r2SCAN run on Ta4W2Mo3 (P-3m1), (01-11) surface plane finished: electron work function = 3.9 eV
r²SCAN+rVV10 run on BaGdO2 (R-3m), (0001) surface plane finished: surface energy = 0.6 J/m²
r²SCAN+D4 run on Hf3Se5 (P31m) finished: shear modulus of elasticity = 15 GPa, E = 38 GPa
r²SCAN+rVV10 run on Mg3Ni2Al9 (Immm), (031) surface plane, without spin polarization finished: electron work function = 4.2 eV
r2SCAN run on MoBe (Cmcm), (130) surface plane finished: electron work function = 4.6 eV
r²SCAN+rVV10 run on Sr2Cr3As2O2 (I4/mmm), (107) surface plane (remark: perhaps lowered by a distortion) finished: surface energy = 1.4 J/m²
r²SCAN+rVV10 run on Ta5W3 (Im-3m), no spin finished: shear modulus of elasticity = 67.9 GPa, E = 187 GPa
r²SCAN+rVV10 run on La3InO6 (Cmc2_1), (110) surface plane finished: CBM depth below vacuum (semi-local functional) = 1.99 eV, ionisation energy I at the semilocal level = 5.22 eV
r2SCAN run on LuInO3 (P6_3cm) finished: magnetization M = 0.0 μB/atom
r2SCAN run on GdMg2Rh (Cmcm) finished: K0 = 65 GPa
HSE06 run on CdZn2O3 (Cc) finished: calculated min. direct gap = 1.73 eV
r²SCAN+rVV10 run on K2Pd2Ge (R-3m) finished: crystallographic density Dx = 3.67 g cm⁻³, energy relative to competing phases = 57 meV per atom, E_coh = 3.23 eV per atom
r²SCANh run on Hg7CdZn8S16 (P1) finished: cell volume per atom = 23 Å3/atom
r²SCAN+rVV10 run on Cs2AgTaTe4 (Fddd), (011) surface plane finished: surface energy = 0.2 J/m²
r2SCAN run on CuSi26C27 (F-43m), (100) surface finished: surface energy = 3.6 J/m²
RPBE run on AlB2-type manganese diboride (P6/mmm), (10-11) surface plane finished: RPBE ΔE_ads(*H) = -0.24 eV, RPBE ΔE_ads(*N) = 0.03 eV, ΔE_H* − ΔE_N* (RPBE) = -0.272 eV
r2SCAN run on NaRh2Sn (P63/mmc), no spin finished: crystallographic density Dx = 8.04 g cm⁻³, E_coh = 3.90 eV per atom, density of states at the Fermi level = 0.559 per eV per atom
r2SCAN run on strontium germanate (P2_12_12_1) finished: shear modulus of elasticity = 30 GPa, E = 76 GPa
r2SCAN run on L12 NpGa3 finished: maximum atomic magnetic moment μ_max = 3.49 Bohr magnetons, μ_0M_s = 0.00 T, absolute spin polarisation at the Fermi level = 0.00 %, E(lowest non-FM order) − E(FM) = -41 meV per magnetic atom [experiment: ordered moment 1.56 μB (polycrystal, for Np, 237Np Mössbauer hyperfine field)]
r2SCAN run on HfCuGe2 (P4/nmm), (001) surface plane (remark: on the Hf side of (001), next to Hf) finished: H2O dissociation barrier relative to the adsorbed molecule at the r2SCAN level = 0.59 eV, energy of the H2O dissociation transition state with the r2SCAN functional = -0.333 eV, r2SCAN dissociative adsorption energy of H2O (adjacent fragments) = -2.33 eV
r2SCAN run on BaAg2GeTe4 (I-42m), (001) surface plane finished: surface energy = 0.2 J/m²
PBEsol run on perovskite CaNbO3 finished: magnetization M = 0.0 μB/atom
DD-r²SCANH with spin-orbit coupling run on RbNa3Li12Si4O16 (I4/m) finished: calculated E_gap = 9.0 eV
HSE06 run on pyrite-type MgSe2 (Pa-3) finished: cell volume per atom = 22 Å3/atom